Compound  Symmetry  Functional  Result  lab value
Hg$_{2}$MgSe$_{3}$  Imm2, #44  AMSET without the carriers' screening of phonons (r²SCAN's bands fitted to HSE06's, with spin-orbit coupling)  share of polar phonons in the pure crystal's scattering of holes at 600 K 96 %; ratio of the best axis's peak power factor with holes at 600 K by AMSET to the worst axis's at that doping 2.0; peak power factor with holes at 600 K by AMSET along the best axis 12.8 μW/(cm K²); conductivity with 10¹⁹ holes per cm³ at 600 K by AMSET 12 S/cm; mobility with 10¹⁹ holes per cm³ at 600 K by AMSET 7 cm²/(V s)  -
Ti3Si  P42/n  r2SCAN  net magnetic moment 0.00 μB per atom  -
Mo$_{4}$Nb$_{3}$W$_{2}$(10-16) surface  P-3m1, #164  r2SCAN  surface energy 3.20 J/m²  -
Ba$_{3}$Te$_{7}$Th  Imm2, #44  r²SCAN+rVV10  bulk modulus 34 GPa  -
MoO$_{24}$Sb$_{14}$(1-11) surface  P1, #1  r2SCAN  surface energy 0.13 J/m²  -
Mg3In2Se6  C2/m  HSE06  calculated least direct gap 1.69 eV  -
Cs2Bi8Se13  P21/m  r²SCAN+rVV10  net magnetic moment 0.00 μB per atom  -
CoNbSi  Pnma, #62  r2SCAN  phonon-limited resistivity at 300 K along the best direction 36.02 μΩ cm  -
F$_{3}$MnTl  Pm-3m, #221  HSE06  calculated band gap 4.36 eV  -
gamma-GeTe  -  r²SCAN+rVV10  formation energy -0.03 eV per atom  GeTe (R3m): formation enthalpy -32.64 kJ/mol (298 K)
Sr4SiP4  P-43n  r2SCAN  electronic permittivity by r2SCAN 7.32  -
InMo$_{2}$O$_{8}$Rb  P-3m1, #164  r2SCAN  volume 18.8 Å³ per atom  volume 18.62 Å³/atom (diffraction)
NiGeO3  R-3  r²SCAN+U  density 6.18 g/cm³; energy above competing phases 25 meV/atom  -
CaNiO$_{8}$Pd$_{3}$  R-3m, #166  r2SCAN  shear modulus 46 GPa; Young's modulus 117 GPa  -
Mg$_{30}$MnO$_{32}$Zn  P4/mmm, #123  r²SCAN+U  bulk modulus 167 GPa  -
Ag$_{2}$CuO$_{4}$Sb  P1, #1  HSE06  formation energy -0.57 eV per atom  -
CoO$_{4}$P  Cc, #9  r²SCAN+U  formation energy -1.89 eV per atom  -
Mn$_{2}$P$_{2}$Sr  I4/mmm, #139  r²SCANh  net magnetic moment 0.00 μB per atom  -
chalcopyrite In$_{0.5}$Ga$_{0.5}$P  -  HSE06+D3, of the electrons alone, at long wavelengths  birefringence 0.021; refractive index 2.982  -
HgRu$_{2}$Y$_{3}$  P-3m1, #164  r²SCAN+rVV10  net magnetic moment 0.00 μB per atom  -
Sc12Ni5In  Immm  r2SCAN  spread of the superconducting gap over the Fermi surface in r2SCAN 37 %; coherence length without defects in r2SCAN 47 nm; London penetration depth without defects in r2SCAN 139 nm; product of λ and the phonons' mean square energy 177 meV²; logarithmic mean energy of the phonons that couple in r2SCAN 13.0 meV  -
GeOZr$_{3}$  Cmcm, #63  phonons alone in r²SCAN, at 300 K  mean free path of electrons at 300 K in r2SCAN 6.9 nm  -
ε-FeSi  -  PBEsol  formation energy -0.62 eV per atom  formation enthalpy -19 kcal/mol, or -0.412 eV/atom (298 K)
Mg6GaGe2  Immm  r²SCAN+rVV10  volume 21.7 Å³ per atom  -